{"formula": "Cr₃MnGaSn", "sg": "P4mm", "xc": "DFT (PBEsol)", "crystal density [g/cc]": 8.619, "average nearest-neighbor distance ⟨d_NN⟩ [Å]": 2.479, "a [Å]": 2.963, "cell length c [Å]": 8.762, "average Sn-site bond length (14 nearest neighbors) [Å]": 2.823}
{"formula": "TiTa2Co9", "sg": "P4/mmm", "xc": "DFT (PBEsol)", "N(E) within ~0.4 eV of E_F [states/eV per atom]": 1.148}
{"formula": "HfSnO₄", "sg": "Cmmm", "case": "-0.5% biaxial strain parallel to (001)", "xc": "r2SCAN meta-GGA", "strain energy E_s [meV/atom]": 0.838, "mean in-plane stress (negative in compression) [GPa]": -1.897}
{"formula": "Nb₂TiVO₈", "sg": "Cmm2", "xc": "HSEsol", "net magnetization [Bohr magnetons per atom]": 0.25}
{"formula": "BaTiO₂S", "sg": "P4/mmm", "case": "lattice fixed to that of PbTiO₂S", "xc": "DFT (PBEsol)", "reciprocal of the direction-averaged inverse hole effective mass [m_0]": 0.495}
{"formula": "GaBAsSb", "sg": "R3m", "xc": "DFT (PBE)", "calculated minimum direct band gap [eV]": 0.717}
{"formula": "SnPtSe₄", "sg": "P2/m", "xc": "PBE+D3(BJ)", "crystal density [g/cc]": 7.754, "average nearest-neighbor distance ⟨d_NN⟩ [Å]": 2.567, "a [Å]": 5.356, "lattice parameter b [Å]": 3.823, "cell length c [Å]": 6.588, "conventional unit-cell parameter β [°]": 90.92}
{"formula": "FeMo₂", "sg": "P3̄m1", "case": "ordered, space group P3̄m1, 42% unlike pairs", "xc": "DFT (PBEsol)", "average volume per atom [Å^3/atom]": 14.0}
{"formula": "CoPdTe4", "sg": "P2/m", "case": "-0.8% biaxial strain in the (001) plane", "xc": "DFT-LDA", "average volume per atom [Å^3/atom]": 22.0}
{"formula": "In₂SSe₂", "sg": "P3m1", "case": "at a pressure of 6 GPa", "xc": "r²SCAN+D4", "average volume per atom [Å^3/atom]": 22.3}
{"formula": "Nb₂W₃C₂N₃", "sg": "Pm", "xc": "AM05", "average volume per atom [Å^3/atom]": 10.4}
{"formula": "MgO", "sg": "F4̄3m", "xc": "DFT (PBE)", "remark": "without LO-TO splitting", "highest phonon wavenumber at q = 0 (without LO–TO splitting) [1/cm]": 484, "experiment": "MgO (rocksalt, Fm-3m): highest zone-centre phonon = 396.5 cm⁻¹ (single crystal, 295 K, infrared reflectance)"}
{"formula": "SnPt₂S₆", "sg": "P3̄m1", "case": "-2% biaxial strain parallel to (0001)", "xc": "PBE+D3(BJ)", "average volume per atom [Å^3/atom]": 18.9}
{"formula": "Sc₂InAl₂N₅", "sg": "R3̄m", "case": "+4.5% shear deformation between [112̄0] and [11̄00]", "xc": "DFT (PBE)", "remark": "doubtful", "electron effective mass m* [m_0]": 0.39}
{"formula": "PbSi₅Ge₆", "sg": "Cm", "xc": "vdW-DF-cx", "calculated E_g [eV]": 0.00}
{"formula": "SnSrTi₂O₆", "sg": "P4mm", "xc": "DFT (PBEsol)", "remark": "doubtful", "cell length c [Å]": 8.065}
{"formula": "HfZrO₄", "sg": "P4̄m2", "case": "uniaxially strained by +1.6% along [001]", "xc": "SCAN", "calculated E_g [eV]": 4.93}
{"formula": "Au4Pb2P3Sb", "sg": "Cm", "xc": "PET-MAD-S 1.6 (machine-learned potential)", "ΔH_f [eV atom⁻¹]": -0.06}
{"formula": "MnCrF4", "sg": "Cmmm", "xc": "DFT (PBEsol)", "ΔH_f [eV atom⁻¹]": -2.18}
{"formula": "YCo5", "sg": "P6/mmm", "xc": "r2SCAN meta-GGA", "net magnetization [Bohr magnetons per atom]": 1.32, "experiment": "saturation moment per atom = 1.35 μB"}
{"formula": "ScAlO₃", "sg": "R3", "xc": "SevenNet-l3i5 (machine-learned potential)", "elastic stiffness c44 [GPa]": 63.99, "ν_H": 0.265, "longitudinal sound velocity v_l (polycrystalline) [km/s]": 8.637, "speed of sound (shear waves, polycrystal) [km/s]": 4.882, "Debye temperature (elastic) [K]": 735.0, "experiment": "ScAlO3 (perovskite, Pnma): longitudinal speed of sound = 10.08 km/s (isotropic aggregate), transverse speed of sound = 5.72 km/s (isotropic aggregate value)"}
{"formula": "zinc-blende HfC", "sg": "F-43m", "xc": "r2SCAN meta-GGA", "calculated minimum direct band gap [eV]": 0.573}
{"formula": "ScAuSi", "sg": "P6̄m2", "xc": "DFT (PBEsol)", "average volume per atom [Å^3/atom]": 17.3, "experiment": "volume = 17.42 Å³/atom (diffraction)"}
{"formula": "InGaAlP₃", "sg": "P3m1", "case": "uniaxially strained by -2.25% along [11̄00]", "xc": "HSE06@PBE", "calculated minimum direct band gap [eV]": 1.698}
{"formula": "SbAsNb₂O₈", "sg": "P1", "xc": "PET-OMat-S (machine-learned potential)", "remark": "without LO-TO splitting", "highest phonon wavenumber at q = 0 (without LO–TO splitting) [1/cm]": 763}
{"formula": "ZrSiC₂", "sg": "P6₃mc", "xc": "SCAN", "remark": "doubtful: it includes the strain energy of another functional's geometry", "ΔH_f [eV atom⁻¹]": -0.11}
{"formula": "MoRe2O9", "sg": "P4/mmm", "xc": "WC", "N(E) within ~0.4 eV of E_F [states/eV per atom]": 0.170}
{"formula": "Na₄Fe₃ZnF₁₂", "sg": "Im3̄m", "xc": "PBE+U", "ΔH_f [eV atom⁻¹]": -2.68}
{"formula": "HgCdSeTe", "sg": "Pmm2", "xc": "SevenNet-l3i5 (machine-learned potential)", "average volume per atom [Å^3/atom]": 33.5}
{"formula": "SnVS₂Se₂", "case": "atomically thin sheet", "xc": "r2SCAN meta-GGA", "net magnetization [Bohr magnetons per atom]": 0.18}
{"formula": "Mg₃ZnO₄", "sg": "P3m1", "case": "+3% equibiaxial strain in (112̄0), other strain components zero", "xc": "mBJ", "calculated E_g [eV]": 3.77}
{"formula": "GdYSi₄", "sg": "I4̄m2", "xc": "r²SCAN+rVV10", "N(E) within ~0.2 eV of E_F [states/eV per atom]": 0.393, "spin polarization around the Fermi energy [%]": 0.02, "highest spin magnetic moment among all atomic sites [μ_B]": 6.789}